Calculated properties

compound & space group & system & experimental value & functional & remark & atomic volume [A^3/atom] \\
\hline
PbMoO3 & Pm-3m & P = 20 GPa & - & PBE & - & 11.9 \\
InGa2N3 & Cm & +1% (100) biaxial strain & - & PBE & - & 13.3 \\
ordered Sn0.5Si0.5O2 & C2 & -1.2% (010) biaxial strain & - & MACE-MPA-0+D3(BJ) (machine-learned potential) & - & 17.5 \\
Ba2ZrTiO6 & Pmm2 & P = 4 GPa & - & PBE & - & 13.9 \\
antiperovskite Ca3SnO & Pm-3m & +1.5% (001) biaxial strain & unstrained Ca3SnO (Pm-3m): volume 22.59 Å³/atom (diffraction) & PBEsol & - & 22.3 \\
GeS & R3m & - & GeS (Pnma): volume 20.54 Å³/atom (diffraction) & PBE & - & 21.0 \\
GeHf2O6 & C222 & +1% (100) biaxial strain & - & PBE & - & 22.7 \\
Sn2GePb & P3m1 & - & - & PBE & - & 34.9 \\
delta-TiCu & P4/mmm & +3.6% uniaxial strain along [100] & unstrained TiCu (P4/mmm): volume 14.08 Å³/atom (diffraction) & vdW-DF-cx & - & 13.8 \\
Nb2O5 & I4/mmm & - & Nb2O5 (C2/c): volume 11.91 Å³/atom (diffraction) & PBE & - & 19.0 \\
NaLiTaNbO6 & R3 & - & - & PET-OMat-S (machine-learned potential) & - & 11.9 \\
orthorhombic NaTaO3 & Pnma & - & volume 11.74 Å³/atom (diffraction) & PET-OMat-S (machine-learned potential) & - & 12.1 \\
tetragonal BaO2 & I4/mmm & -0.8% biaxial strain in the (100) plane & unstrained BaO2 (I4/mmm): volume 16.52 Å³/atom (diffraction) & MACE-MPA-0 (machine-learned potential) & - & 17.2 \\
YAl3N4 & C2/m & - & - & PBE & - & 10.4 \\
Mg2AsBr & R-3m & - & - & LDA & - & 22.2 \\
Ti2CS2 & I4/mmm & - & - & r2SCAN+rVV10 & - & 17.7 \\
trigonal FePO4 & - & -1.5% (11-20) biaxial strain & unstrained FePO4 (P3121): volume 13.94 Å³/atom (diffraction) & PBEsol & not the ground state & 13.9 \\
SrMg2CO & P3m1 & - & - & PBEsol & - & 15.5 \\
SnSi2O6 & C222 & - & - & MACE-MPA-0 (machine-learned potential) & - & 16.5 \\
Mo6Mn2Co4C & Fd-3m & - & - & PBE & - & 12.4 \\
W3HfSe6Te2 & P3m1 & - & - & PBE+D3(BJ) & - & 21.9 \\
ordered Hf0.5Ti0.5O2 & Pmmm & -3.6% axial strain in the [100] direction & - & CHGNet 0.3.0 (machine-learned potential) & - & 11.6 \\
SbVS4 & P-6m2 & - & - & PBE+D3(BJ) & - & 19.2 \\
Pb2ZrTiO6 & P4mm & P = 2.5 GPa & - & PET-OMat-S (machine-learned potential) & - & 13.7 \\